formula  symmetry  system  functional  remark  result  experiment
HfSTe  -  2D form, -0.5% biaxial strain in its plane  PBEsol  -  calculated band gap 0.00 eV  -
orthorhombic MgZn2Te3  Imm2  -  PBEsol  -  calculated smallest direct gap 1.508 eV  -
hexagonal ordered Si0.5Ge0.5  P-6m2  +2.4% biaxial strain in the (10-10) plane  PBE  -  volume 22.9 Å³/atom  -
orthorhombic Li8S  Immm  -  PBEsol  -  density of states within about 0.2 eV of the Fermi level 0.344 states/eV per atom  -
cubic YMn4As12  Im-3  -  PBE  -  energy of formation -0.28 eV/atom  -
hexagonal ZnSn3  P6_3/mmc  -  RPBE  doubtful: it includes the strain energy of another functional's geometry  energy of formation 0.16 eV/atom  -
monoclinic ordered ZnGe0.5Si0.5N2  P2_1  -2% uniaxial strain along [100]  rSCAN  -  calculated band gap 3.01 eV  -
h-YFeO3  P6_3/mmc  +3% biaxial strain in the (0001) plane  PBEsol  not the ground state  net moment 0.81 μB/atom  -
NbReGe2Si2  Cm  -  MACE-MPA-0 (machine-learned potential)  -  shear modulus (Hill average) 113.4 GPa; Young's modulus (Hill average) 279.6 GPa  -
tetragonal CaCuSnO4  I4mm  -  PBEsol  -  density 5.830 g/cm³; mean distance to the nearest neighbour 2.043 Å; lattice constant a 3.766 Å; lattice constant c 11.50 Å; mean distance from the Sn site to its 4 nearest neighbours 2.112 Å  -
rhombohedral CoSnO3  R-3  -  PBE  not the ground state  largest spin moment on one atom 2.591 μB  -
hexagonal Mn3Fe3Sn2  P-6m2  -  PBEsol  -  energy of formation 0.06 eV/atom  -
hexagonal TaNbVN3  P-6m2  P-6m2 order with 14% unlike pairs  revPBE  doubtful: it includes the strain energy of another functional's geometry  energy relative to the P3m1 order -0.307 meV/atom  -
Ag  -  +3.6% uniaxial strain along [110]  PET-OMAD-S (machine-learned potential)  -  energy relative to the unstrained cell 5.975 meV/atom; uniaxial stress, positive in tension 3.012 GPa  -
orthorhombic Mn5Au4Cu  Imma  -  PBE  -  energy of formation 0.06 eV/atom  -
PtAuCd2Ge2  R-3m  -  RPBE  -  density of states within about 0.2 eV of the Fermi level 0.333 states/eV per atom  -
trigonal ordered ZnS0.5Se0.5  P3m1  -  GW (G0W0 from PBE)  -  calculated band gap 2.69 eV  -
α-CsCl  Pm-3m  -0.5% biaxial strain in the (111) plane  revPBE+D3  -  volume 38.5 Å³/atom  unstrained CsCl (Pm-3m): volume = 35.04 Å³/atom (diffraction)
tetragonal Cr2P  I4_1/amd  on the lattice of Mo2P  PBE  -  mean distance to the nearest neighbour 2.329 Å; mean distance from the Cr site to its 5 nearest neighbours 2.555 Å  -
orthorhombic Cr3AlB4  Pmmm  -1.5% uniaxial strain along [010]  PBEsol  -  longest distance from B to its first shell of neighbours 1.732 Å; mean transverse strain 0.344 %  -
tetragonal LuNbO4  P-4m2  -  PBEsol  -  volume 11.1 Å³/atom  -
trigonal PtNi3PbSi  P3m1  -  PBE  -  density of states within about 0.4 eV of the Fermi level 0.568 states/eV per atom  -
trigonal ordered In0.5Ga0.5N  P3m1  -  LDA  -  lattice constant a 3.324 Å; lattice constant c 5.460 Å; density 6.755 g/cm³; mean distance to the nearest neighbour 1.977 Å; shortest distance from In to its first shell of neighbours 2.086 Å; longest distance from In to its first shell of neighbours 2.152 Å  -
HfZrN2  P-6m2  -3% biaxial strain in the (0001) plane  PBEsol  doubtful  mean Fermi velocity 5.046 10⁵ m/s  -
Y2Ru3Fe3Si4  P2/m  -  PBEsol  -  volume 14.7 Å³/atom  -
monoclinic RbCr3P5O19  Cm  -  PBE+U  -  volume 14.4 Å³/atom  -
monoclinic ordered Mg0.25Cd0.5Hg0.25Se  Cm  -  r²SCAN  -  hole mass (harmonic mean over directions) 0.328 m_e  -
Cs2LiGaH4F2  C2/m  +1% uniaxial strain along [001]  PET-MAD-S 1.6 (machine-learned potential)  -  energy relative to the unstrained cell 0.242 meV/atom; uniaxial stress, positive in tension 0.471 GPa  -
orthorhombic ordered Zr0.5Ti0.5O2  Pmn2_1  -0.8% biaxial strain in the (010) plane  PBEsol  -  lattice constant a 3.861 Å; lattice constant b 6.290 Å; lattice constant c 9.191 Å; density 3.022 g/cm³; mean distance to the nearest neighbour 1.882 Å; shortest distance from Ti to its first shell of neighbours 1.795 Å  unstrained Zr0.5Ti0.5O2 (orthorhombic, Pbcn): density = 5.15 g/cm³ (theoretical density from unit cell)
Sn4S7Se  Cm  -  PBE+D3(BJ)  doubtful  hole mass (harmonic mean over directions) 0.586 m_e  -
rhombohedral ordered CdS0.5Se0.5  R3m  -  PBE  -  lattice constant a 4.288 Å; lattice constant c 84.14 Å; density 4.995 g/cm³; mean distance to the nearest neighbour 2.607 Å; shortest distance from Cd to its first shell of neighbours 2.568 Å; longest distance from Cd to its first shell of neighbours 2.684 Å  -
trigonal W3TaS2Se6  P3m1  -  PBE  doubtful: the average over energy may be far from the value at the Fermi level itself, and can even change the other way  density of states within about 0.4 eV of the Fermi level 0.194 states/eV per atom  -